DFT results

1. CoMoRuTi [Pmmm, No. 47]: PBEsol volume per atom 13.5 Å3/atom
2. zinc-blende AlN: PBE+D3 volume per atom 10.5 Å3/atom; vs experiment: AlN (P63mc): volume = 10.43 Å³/atom (diffraction)
3. CuO [P42/mmc], at 2 GPa: PBE volume per atom 11.0 Å3/atom; vs experiment: CuO (C2/c) at ambient pressure: volume = 10.13 Å³/atom (diffraction)
4. NiPdSi [P3m1, No. 156]: PBE volume per atom 13.4 Å3/atom